r²SCAN gives monoclinic Y₈CoCu₂ in No. 12 a 4d-projected local density of states at the Fermi level per eV per yttrium atom of 0.69, a 3d-projected local density of states at the Fermi level per eV per cobalt atom of 0.26 and a 3d-projected local density of states at the Fermi level per eV per copper atom of 0.068. r²SCAN predicts that Hf3Pd2Pt in P21/m has a Hf 5d electron count per atom (filled states) of 2.9, an occupied Hf 5d band centre relative to EF of -2.72 eV, a Pd 4d electron count per atom (filled states) of 9.1, an occupied Pd 4d band centre relative to EF of -4.14 eV, a Pt 5d electron count per atom (filled states) of 8.8 and an occupied Pt 5d band centre relative to EF of -4.37 eV. r²SCAN gives CaPu2Se4 in I-42d an electron density-of-states effective mass of 10 m0, an effective conduction band density of states (300 K) of 7.9e+20 cm^-3, a separation between the lowest conduction band and the next one of the same spin of 0.00 eV, an opposite-spin CB edge relative to the overall CB minimum of 1.36 eV, a hole eff. mass of 8.0 m0 and a mdh* of 6.4 m0. HSE06 gives triclinic NaC₃H₂O₃N₃·H₂O in No. 2 a calculated lowest direct bandgap of 6.17 eV and a calculated E_gap with SO coupling of 6.17 eV. Measurements on NaC3H2O3N3·H2O (P-1) find an optical gap of 5.06 eV (powder, UV/Vis absorption edge). r²SCAN predicts that tetragonal La₂FeCo₃Si₄ in No. 115 has a largest sphere-integrated spin magnetic moment of 1.96 μ_B. r²SCAN predicts that orthorhombic La₂IrSi in No. 38 has a nearest-neighbour bond length d(Ir–Si) of 2.49 Å, a nearest-neighbour bond length d(La–Si) of 3.06 Å and a nearest-neighbour bond length d(La–Ir) of 3.08 Å. r²SCAN gives monoclinic La₃Zn₄Al₂ in No. 12 an elastic stiffness C46 of -4.8 GPa. r2SCAN+U predicts that triclinic Mn₃O₄F₂ in No. 2 has an E_hull of 34 meV atom⁻¹ and a mass per unit volume of 4.81 g cm⁻³. r2SCAN+rVV10 predicts that monoclinic C₁₂H₈CoN₂O₆ in No. 15 has an elastic stiffness C44 of 11.1 GPa, an elastic stiffness C55 of 15.5 GPa, an elastic stiffness C66 of 6.2 GPa, an elastic stiffness C15 of -5.9 GPa, an elastic stiffness C25 of 5.8 GPa and an elastic stiffness C35 of -5.2 GPa. r²SCAN predicts that Y11Ni4In9 in Cmmm has a shear modulus of 37.1 GPa, an elastic modulus of 94.6 GPa, a Poisson ratio (ν) of 0.28, a mass per unit volume of 6.57 g cm⁻³, a bulk modulus under hydrostatic loading of 70.2 GPa and an A^U of 0.35. r²SCAN gives triclinic Ni₂Ru₂Ir₅ in No. 2 a mean imaginary part of the interband dielectric function from 800 to 2500 nm of 120. r2SCAN+rVV10 gives hexagonal ZnBi in No. 194 a Zn 3d electron count per atom (filled states) of 10, an occupied Zn 3d band centre relative to EF of -7.82 eV, a Bi 6s electron count per atom (filled states) of 2.0, an occupied Bi 6s band centre relative to EF of -11.10 eV, a Bi 6p electron count per atom (filled states) of 3.7 and an occupied Bi 6p band centre relative to EF of -2.97 eV.